Calculated properties

HfTi3O8 [I-42m] was studied in DFT-PBEsol, where its harmonic average of the effective mass of holes over crystal directions equals 1.365 m_0.
Within DFT-PBEsol, orthorhombic Ba2Cl2CoO6Se2 [Pnnm] (remark: doubtful) is found to have a harmonic average of the effective mass of holes over crystal directions of 6.500 m_0.
Within DFT (LDA), rhombohedral PbSSnTe [R3m] (remark: doubtful: the gap is so narrow that the bands may be inverted) is found to have a harmonic average of the effective mass of holes over crystal directions of 0.472 m_0.
Within DFT-PBEsol, monoclinic GaN4Sc3 [C2/m] is found to have a harmonic average of the effective mass of holes over crystal directions of 0.455 m_0.
Within DFT-r2SCAN, B-Ta2O5 [C2/c] (+2.4% biaxial strain in the (001) plane, other dimensions held) is found to have a harmonic average of the effective mass of holes over crystal directions of 4.295 m_0, a total energy per atom referenced to zero strain of 14.69 meV/atom and a ⟨σ∥⟩ (tension positive) of 8.276 GPa.
Within DFT-PBE, monoclinic Ge3O8Si [P2] (remark: doubtful) is found to have a harmonic average of the effective mass of holes over crystal directions of 0.914 m_0.
monoclinic O8Si3Sn [P2/m] (+1.6% equibiaxial strain in (001)) was studied in DFT-PBEsol, where its harmonic average of the effective mass of holes over crystal directions equals 1.308 m_0, its total energy per atom referenced to zero strain equals 5.670 meV/atom and its ⟨σ∥⟩ (tension positive) equals 6.702 GPa.
α-GeS was studied in DFT (LDA), where its harmonic average of the effective mass of holes over crystal directions equals 0.520 m_0. In experiments on GeS (Pnma), the hole mass is 2.44 m_e (orthorhombic layered, along c, 77 K, ARPES).
tetragonal HfO2 [P42/nmc] was studied in LDA+U (remark: doubtful), where its harmonic average of the effective mass of holes over crystal directions equals 1.624 m_0.
PbHfSi3O9 [P-6c2] was studied in DFT-PBEsol, where its harmonic average of the effective mass of holes over crystal directions equals 1.117 m_0.
Within DFT-PBE, monoclinic AlGaO3 [Cm] (+4.5% [100] uniaxial strain) (remark: doubtful) is found to have a harmonic average of the effective mass of holes over crystal directions of 2.427 m_0.
Within DFT-r2SCAN, orthorhombic O3SiZn [Pbcm] is found to have a harmonic average of the effective mass of holes over crystal directions of 1.546 m_0.